Computed values

With r²SCAN, we obtain for the (100) surface of SrAu3Si2 (C2/m) (14.6 Å film) (remark: doubtful) a N(E) within ~0.2 eV of E$_{F}$ of 0.251 states/eV per atom.

With GGA-PBEsol, we obtain for Sc$_{4}$Ga$_{2}$O (I4/mmm) an elastic stiffness constant C$_{33}$ of 158.9 GPa, an elastic stiffness constant C$_{44}$ of 31.27 GPa, a Hill-averaged Poisson ratio of 0.267, an aggregate compressional wave velocity V$_{P}$ of 6.063 km s⁻¹, a shear sound speed (polycrystalline) of 3.417 km s⁻¹ and a Debye temperature from elastic constants of 431.9 K.

With r²SCAN, we obtain for LaMn$_{6}$Sn$_{4}$Ge$_{2}$ (P6/mmm) (remark: doubtful) an isotropic shear modulus μ (Hill approximation) of 44.33 GPa, a Hill-averaged Young's modulus of 105.1 GPa, an elastic stiffness constant C$_{11}$ of 97.99 GPa, an elastic stiffness constant C$_{12}$ of 18.61 GPa, an elastic stiffness constant C$_{13}$ of 30.09 GPa and an elastic stiffness constant C$_{33}$ of 165.6 GPa.

Calculations on CoPtSi (F-43m) with GGA-PBEsol (remark: without LO-TO splitting) yield a top zone-centre optical mode of 391 cm⁻¹.

With HSE, we obtain for MnFe3CoPd2Ni (C2/m) (remark: doubtful: it includes the strain energy of another functional's geometry) a ΔH$_{mix}$ relative to Fe$_{4}$CoPd$_{2}$Ni (I4/mmm) and Mn$_{4}$CoPd$_{2}$Ni (I4/mmm) of 48.02 meV/atom.

With HSE, we obtain for the (100) surface of PdAu2In (I-4m2) (8.2 Å film) a N(E) within ~0.2 eV of E$_{F}$ of 0.324 states/eV per atom.

With r²SCAN, we obtain for a neutral interstitial Ar atom in HfPt$_{4}$In (P2$_{1}$/m) (supercell of 24 atoms) a maximum atomic displacement in the host lattice of 1.966 Å.

With revTPSS, we obtain for Ca$_{2}$PdO$_{3}$ (Immm) a calculated E$_{gap}$ of 0.29 eV.

Calculations on substitutional Au on the Zn site in ordered CaMg$_{1.5}$Zn$_{0.5}$ (R-3m) (1 out of 4) with HSE yield a N(E) within ~0.4 eV of E$_{F}$ of 0.535 states/eV per atom.

Calculations on a sheet of LaH2I (R-3m) (2 layers) with LDA yield a hole conductivity effective mass (directional harmonic mean) of 1.075 m_e.

Calculations on the (110) surface of Fe3Co2Pd (P4/mmm) (7.7 Å film) with r²SCAN yield a N(E) within ~0.2 eV of E$_{F}$ of 0.538 states/eV per atom, a spin polarization around the Fermi energy of -56.24 % and a largest single-site spin moment (m$_{max}$) of 3.267 μ_B.

Calculations on Ta substituting for Sc in Sc2RhGa8 (Cmmm) (1 in 6) with BEEF-vdW yield a N(E) within ~0.4 eV of E$_{F}$ of 0.340 states/eV per atom.

Calculations on the (110) face of Ta$_{3}$MoSi$_{2}$ (Fmm2) (4.3 Å slab) with r²SCAN (remark: doubtful) yield a vacuum work function of 4.00 eV.

Calculations on the (001) face of Pt$_{6}$Ni$_{2}$Al (C2/m) (7.7 Å slab) with PET-OMat-S (machine-learned potential) yield a surface energy per unit area of 2.47 J/m^2.

Calculations on a neutral vacancy on the Te sublattice (next to 3 Ga and 3 Ge) in InGeGaTe$_{3}$ (P3m1) (24-atom supercell, elemental reference states) with MS0 (remark: doubtful: it includes the strain energy of another functional's geometry) yield a defect formation enthalpy ΔH$_{f}$ of 1.70 eV.

Calculations on a neutral La vacancy (18-fold site) in La3Ag5Zn6 (C2/m) (28-atom cell, from the pure elements) with GGA-PBEsol yield a defect formation enthalpy ΔH$_{f}$ of 2.77 eV.

Calculations on a neutral Au vacancy in AuCu5 (Cmmm) (36-atom cell) with HSE yield a N(E) within ~0.4 eV of E$_{F}$ of 0.230 states/eV per atom.

With r²SCAN, we obtain for FeNi5Pt8In2 (Fmmm) a N(E) within ~0.4 eV of E$_{F}$ of 0.673 states/eV per atom, a spin polarization around the Fermi energy of -51.75 %, a largest single-site spin moment (m$_{max}$) of 3.479 μ_B and a ΔH$_{mix}$ relative to Fe$_{3}$Pt$_{4}$In (Pmmm) and Ni$_{3}$Pt$_{4}$In (Pmmm) of -30.18 meV/atom.

Calculations on the (010) face of TlFeBr$_{3}$ (Pnma) (5.7 Å slab) with HSE yield a magnetic moment of 0.80 Bohr magnetons per atom.

With HSE, we obtain for the (010) surface of TiRh6Al5 (Cmmm) (19.0 Å film) a vacuum work function of 5.00 eV.

With r2SCAN+rVV10, we obtain for substitutional C on the N site (site 2 of 3) in Hf$_{3}$Zr$_{4}$N$_{7}$ (R3) (1 out of 14) a ΔE$_{sub}$ of 1.41 eV.

In the lab, MgMoO4 (C2/m) shows an optical gap of 4.97 eV (the energy at which the edge's Urbach tails converge, from 100 to 500 K, by optical absorption, on a single crystal). With LDA+U, we obtain for Mn substituting for Mo (site 2 of 2) in beta-MgMoO4 (C2/m) (1 in 4) a calculated max. energy gap near E$_{F}$ of 0.791 eV and a calculated E$_{gap}$ (HOMO-LUMO) of 0.682 eV.

With GGA-PBEsol, we obtain for neutral antisite Ag on the Zn sublattice (site 3 of 3) in Ca$_{2}$AgZn$_{4}$Ge$_{3}$ (P-4m2) (supercell of 30 atoms) a N(E) within ~0.4 eV of E$_{F}$ of 0.278 states/eV per atom.

Calculations on the (10-10) surface of LaCu3Ge2 (P63/mmc) (7.1 Å film) with r²SCAN yield a calculated E$_{gap}$ of 0.00 eV.

Calculations on neutral antisite Sn on the Pt sublattice in Pt$_{2}$Pd$_{8}$Sn (P-1) (33-atom supercell, elemental reference states) with r2SCAN+SOC (remark: doubtful: it includes the strain energy of another functional's geometry) yield a defect formation enthalpy ΔH$_{f}$ of -1.77 eV.

With GGA-PBEsol, we obtain for Ti$_{3}$AlGa (Cm) a magnetic moment of 0.15 Bohr magnetons per atom.

Calculations on La2FeAlC (P4/mmm) with GGA-PBEsol yield a compression modulus of 88 GPa.

Calculations on Ti$_{3}$SnO (Cmcm) with PBEsol+DMFT yield a highest long-lived on-site d-electron moment in the paramagnetic (PM) phase of 0.198 μ_B, a maximum instantaneous local moment of a d shell of 1.645 μ_B and a quasiparticle mass enhancement of 1.285.

With r²SCAN, we obtain for Ba4BiI5 (Immm) (remark: doubtful) a hole conductivity effective mass (directional harmonic mean) of 0.672 m_e.

With r²SCAN, we obtain for TiV$_{4}$Cr (C2/m) an E$_{f}$ of 0.08 eV/atom.

With LDA, we obtain for a neutral vacancy on the P sublattice (next to 2 Al and 2 In) in In$_{2}$AlP$_{3}$ (C222$_{1}$) (24-atom supercell, elemental reference states) (remark: doubtful: it includes the strain energy of another functional's geometry) a defect formation enthalpy ΔH$_{f}$ of 3.32 eV.

Calculations on MgLa2Rh3Ga4 (P-4m2) with r²SCAN yield an a-axis lattice constant of 4.176 Å, a lattice constant c of 11.21 Å, a volumetric mass density of 7.558 g cm⁻³, a ⟨d$_{NN}$⟩ of 2.690 Å and an average nearest-neighbor distance around Rh (CN = 5) of 2.592 Å.